Formula  Symmetry  Case  observed  Functional  Remark  Result
ordered InSe₀.₅S₀.₅  Cm  nanosheet, 2 layers  -  PBE+D3  -  calculated minimum direct band gap 1.250 eV
trilithium tantalate  Pmn2₁  neutral lithium on the tantalum site, 32-atom cell  -  PBEsol  -  mean outward NN displacement Δr around the defect -0.214 angstrom; maximum displacement of a host atom from its unrelaxed position 0.717 angstrom
Al1 Ge1 Ru2  P4/mmm  -  -  PBE  -  incompressibility 213 GPa
Cu1 O4 Sn3  P4mm  aluminum-on-tin substitution (site 1 of 3), 1 in 12  -  vdW-DF  -  electronic density of states near the Fermi level (within about 0.4 eV) 0.116 states/eV per atom
w-boron nitride (112̄0)  -  7.6 Å film  -  r2SCAN  doubtful: it includes the strain energy of another functional's geometry  surface energy per unit area 2.38 J/m^2
GaAl5As6  Pmm2  -  -  PBEsol  -  a-axis length 4.016 angstrom; cell length b 12.06 angstrom; c 5.672 angstrom
C1 Ge1 Si2 (112̄0)  P3m1  8.7 Å film  -  PBEsol  -  surface energy per unit area 0.83 J/m^2
Mo1 Re1 S4  Pm  -  -  r2SCAN+rVV10  doubtful: it includes the strain energy of another functional's geometry  E_form -0.73 eV per atom
Cu5 Ni1 (010)  Cmmm  5.3 Å film  -  EAM (force field)  -  surface energy per unit area 1.50 J/m^2
Al12 Cu3 Pt1  Im3̄m  -  -  PET-OMat-S (machine-learned potential)  -  incompressibility 106 GPa
AlIn2GaN4  Cm  -  -  r2SCAN  -  hole effective mass (harmonic mean over directions) 0.344 m0; maximum zone-centre vibrational frequency of the computational cell 699.4 cm-1; In₃GaN₄–Al₃GaN₄ mixing energy (Cm endmembers as reference) 40.43 meV per atom
Al1 B2 Ga1 N6 Sc2  Cm  -  -  PET-OMAD-S (machine-learned potential)  doubtful: the cell and its end members may not have kept one structure  GaAl₃B₂N₆–GaSc₃B₂N₆ mixing energy (Cm endmembers as reference) -63.06 meV per atom
Br1 Cl2 Cs1 Sr1  P4mm  -  -  HSE06  -  calculated band-gap energy 6.02 eV
AgIn  -  (100) film, about 12 Å thick ({101} on the underlying tetragonal axes), with Al for the outermost In  -  LDA (VWN)  doubtful  electronic density of states near the Fermi level (within about 0.2 eV) 0.380 states/eV per atom
molybdenum monophosphide (112̄0)  P6̄m2  8.0 Å film  -  PBEsol  -  electronic density of states near the Fermi level (within about 0.2 eV) 0.916 states/eV per atom
As3 Ga1 In2 (100)  Imm2  4.3 Å film  -  PBE  -  CBM depth below vacuum 3.65 eV
wurtzstannite Cu₂MnGeS₄  -  -  band gap = 2.21 eV (orthorhombic wurtz-stannite, powder, diffuse reflectance UV-vis-NIR)  HSEsol  -  calculated band-gap energy 1.77 eV
zinc monoselenide  -  thin film exposing the (112̄0) face, about 8 Å thick  -  PBE  -  VBM depth below vacuum 5.87 eV
O6 Sn5 Zn1  Pm  nanosheet, 2 layers  -  r2SCAN  -  hole effective mass (harmonic mean over directions) 1.333 m0
NaAlSi  P4/nmm  -  -  PBEsol  -  electronic density of states near the Fermi level (within about 0.4 eV) 0.152 states/eV per atom
ordered GaAs₀.₆Sb₀.₄  Cm  -  -  r2SCAN  -  calculated energy gap between occupied and unoccupied states 0.000 eV
TiSnS3Te  P3m1  under -0.5% of biaxial strain in the (0001) plane (on the ordered crystal's own axes)  -  r2SCAN  -  electronic density of states near the Fermi level (within about 0.4 eV) 0.178 states/eV per atom
PtSe2O5  C2/c  -  -  PW91  doubtful: it includes the strain energy of another functional's geometry  E_form -0.65 eV per atom
Br1 Sb1 Sr1  Fdd2  -  -  rSCAN  -  calculated band-gap energy 0.32 eV